α-MnS by LDA (remark: not the ground state) -> atomic volume 13.8 Å³/atom; vs experiment: volume = 17.82 Å³/atom (diffraction)
MoPt2-type VPt₂ (space group Immm) by PBEsol -> atomic volume 14.2 Å³/atom; vs experiment: volume = 14.39 Å³/atom (diffraction)
K₂Hg₃Ge₂Te₈ (space group C2) by HSE06@PBE -> theoretical E_g 1.24 eV
Al₃TaO₇ (space group C222₁) by r2SCAN+rVV10 -> theoretical E_g 3.39 eV
Ag2Nb3S6Te (space group Amm2), +3% biaxial strain in the (001) plane by r2SCAN -> longest Ag bond length in the first coordination shell 2.667 Å, strain perpendicular to the (001) plane -1.649 %
MoReSe₄ (space group P6̄m2) by r2SCAN -> near-Fermi-level density of states (DOS, window half-width ≈ 0.2 eV) 0.645 states/eV per atom
Ca₂SrZr₃O₉ (space group P4/mmm) by rigid-ion Morse (force field) -> lowest q = 0 optical phonon frequency ν_opt (minus sign if imaginary) -89.29 1/cm
Cu₄Zn₄AsP₃ (space group P4̄3m) by PBE -> a 5.748 Å, ρ 5.976 g/cm³, average nearest-neighbor distance ⟨d_NN⟩ 2.465 Å, minimum first-shell distance around Cu 2.449 Å, longest Cu bond length in the first coordination shell 2.963 Å
SmO (space group Fm3̄m) by LAK -> net magnetization 2.97 Bohr magnetons per atom
Mn₂PI (space group P6̄m2) by PW91 (remark: not the ground state) -> net magnetization 2.05 Bohr magnetons per atom
PtPdGeSi (space group P2₁/m) by LDA (remark: doubtful: it includes the strain energy of another functional's geometry) -> E_f -0.57 eV atom⁻¹
rutile-type ZrO₂, +3.6% biaxial strain in (001), no Poisson relaxation by HSE06 -> theoretical minimum vertical band gap 5.112 eV; vs experiment: unstrained ZrO2 (monoclinic, P21/c): smallest direct gap = 5.3 eV (electron energy loss spectroscopy)
HfSeTe, nanosheet by PBEsol -> a 3.795 Å, average nearest-neighbor distance ⟨d_NN⟩ 2.722 Å, thickness between the outermost atoms 3.345 Å, minimum first-shell distance around Se 2.646 Å, longest Se bond length in the first coordination shell 2.646 Å
MoNbRu2 (space group P4/mmm) by PBE -> near-Fermi-level density of states (DOS, window half-width ≈ 0.2 eV) 1.147 states/eV per atom, average Fermi velocity 5.087 10⁵ m/s
TaSb₂PO₁₀ (space group Amm2) by PBEsol -> electron band mass 0.48 m0
LuCrO₃ (space group R3̄c) by HSE06 -> theoretical E_g 4.56 eV
Hg₂ZnS₂Se (space group I4̄m2) by PET-OMAD-S (machine-learned potential) -> B_0 60 GPa
Sn₃GeO₈ (space group P2), [010] axis strained uniaxially by +1% by PBE (remark: doubtful) -> hole effective mass m_h* harmonically averaged over directions 0.770 m0
InAl₃O₆ (space group R3), ordered, space group R3, 50% unlike pairs by PBE -> atomic volume 9.7 Å³/atom
HfSSe (space group C2/m) by PBE (remark: doubtful: it includes the strain energy of another functional's geometry) -> E_f -1.52 eV atom⁻¹
MoP (space group P-6m2) by revPBE -> near-Fermi-level density of states (DOS, window half-width ≈ 0.2 eV) 0.385 states/eV per atom, average Fermi velocity 6.271 10⁵ m/s
CuScPCl (space group R3m) by PBE+D3(BJ) -> E_f -0.71 eV atom⁻¹
hexagonal Pd₂Si, at 5 GPa by optB88-vdW -> theoretical E_g 0.00 eV; vs experiment: Pd2Si (P-62m) at ambient pressure: band gap = 0 eV (a metal, no gap)
LiAg₂O₆ (space group P321) by SevenNet-0 (machine-learned potential) (remark: doubtful: it relaxed to a cell whose proportions differ from the given one's by over 8%) -> atomic volume 10.5 Å³/atom
In₂GaAs₃ (space group Cc) by PBE -> atomic volume 27.5 Å³/atom
ScBa₂TaO₆ (space group Pmm2) by PBEsol -> atomic volume 13.8 Å³/atom
AlSb (space group F-43m) by r2SCAN -> theoretical minimum vertical band gap 2.002 eV; vs experiment: smallest direct gap = 2.15 eV
GeSiO₄ (space group Cmmm), [001] axis strained uniaxially by +1% by rigid-ion Morse (force field) (remark: without LO-TO splitting) -> maximum zone-center phonon frequency (no LO-TO splitting) 999 1/cm
CeTe₃, nanosheet, strained +2% along both in-plane axes by PBE -> net magnetization 0.17 Bohr magnetons per atom
YScInN₃ (space group Cm), +1.5% [001]/[010] shear strain by r2SCAN -> average nearest-neighbor distance ⟨d_NN⟩ 2.287 Å, minimum first-shell distance around Sc 2.226 Å, longest Sc bond length in the first coordination shell 2.441 Å
AlBCO, sheet by r2SCAN (remark: doubtful) -> ionization energy 4.29 eV
MgV2O4 (space group I41/a) by PBE+U -> maximum local spin moment 1.900 μ_B; vs experiment: MgV2O4 (tetragonally distorted spinel, I-4m2): ordered moment = 0.47 μB (for V, neutron diffraction)